DFT results

Crystal & Space group & System & lab value & Theory & Result \\
\hline
hexagonal NaGeN & P6$_3$mc & gap: own, wavelength: 589, thickness: 500 & - & r2SCAN+rVV10 & calculated optical absorption edge minus bandgap 0.40 eV; calculated Kane energy E$_P$ of the lowest direct interband transition 3.59 eV; refractive index at 589 nm 2.84; optical birefringence at 589 nm 0.331 \\
monoclinic BiSb$_7$Te$_{12}$ & C2/m & - & - & Meep, on r2SCAN+rVV10 with the gap of HSE06 & WGP ER (λ = 248 nm) 12.0 dB; transmittance of the wire-grid polariser at a wavelength of 248 nm 41 % \\
triclinic NiV$_{11}$O$_{18}$ & P1 & - & - & r²SCAN & V/N 9.9 Å^3/atom \\
orthorhombic Fe$_2$NiB & Pnma & (021)-oriented surface & - & r²SCAN & work function φ 4.65 eV \\
alpha-Si3N4 & P31c & - & volume 10.49 Å³/atom (diffraction) & r2SCAN+rVV10 & V/N 10.4 Å^3/atom \\
cubic ordered Hf$_{0.5}$Ti$_{0.5}$W$_2$ & F-43m & - & - & the Boltzmann equation for a metal (r2SCAN, scaled by Ziman's formula, with PBEsol's spin-orbit correction) & ρ$_{ph}$(77 K) from Ziman's formula (r2SCAN, with any SOC correction) 1.54 μΩ·cm \\
orthorhombic BaY$_2$O$_4$ & Pnma & - & - & harmonic phonons in HSE06 (as a correction to r2SCAN's) & average vibrational frequency calculated with the HSE06 hybrid functional 275 1/cm; ZPE (HSE06) 51.2 meV atom⁻¹; lowest phonon frequency at cell-doubling wavevectors (HSE06, negative if imaginary) 40 1/cm; HSE06 maximum phonon frequency ω$_{max}$ 587 1/cm; per-axis RMS thermal displacement of O atoms at 0 K from HSE06 0.058 Å; O mean force constant ⟨F⟩ from HSE06 132 N/m \\
Li2Si2O5 & Ccc2 & - & - & HSE06 & lattice thermal conductivity along the most conductive direction at 300 K from the Boltzmann transport equation with HSE06 10.24 W/m-K \\